Computed values

YVO3 in #74, uniaxial strain ∥ [010]: -1% by DFT (PBE) → calculated band gap 0.00 eV; vs experiment: unstrained YVO3 (perovskite, Pnma): band gap 1.7 eV (single crystal, RIXS at O K edge)